Calculated properties

According to SevenNet-0 (machine-learned potential), zinc-blende CdSe has a volume per atom of 30.0 Å^3/atom. In the lab, CdSe (P63mc) shows a volume of 28.05 Å³/atom (diffraction).
At the DFT-PBE level, CsMn$_2$B$_2$ (I4/mmm) (on the lattice of CsMn2P2) shows a N(E) within ~0.2 eV of E$_F$ of 0.453 states/eV per atom, a spin polarization near E$_F$ of 10.51 % and a largest local magnetic moment (spin contribution) of 1.888 μB.
At the HSEsol level, In$_3$GaO$_6$ (R3) shows a calculated band gap E$_g$ of 2.88 eV.
At the HSE06@PBE level, NaBiZr$_2$O$_6$ (P4mm) shows a calculated band gap E$_g$ of 4.40 eV.
At the DFT-PBEsol level, LuTiSi$_2$O$_7$ (C2/c) shows a largest local magnetic moment (spin contribution) of 0.884 μB.
According to DFT-PBE, Sc$_2$InGaO$_6$ (R3) (-0.75% biaxial strain in the (0001) plane) has an electron effective mass of 0.49 m₀.
At the DFT-r2SCAN level, Ta$_3$NbN$_4$O$_4$ (Cm) (+2% biaxial strain in the (001) plane) shows an electron effective mass of 1.21 m₀.
According to DFT-PBEsol, RbLiTa2O6 (Pmm2) (+2% uniaxial strain along [100]) has a volume per atom of 12.9 Å^3/atom.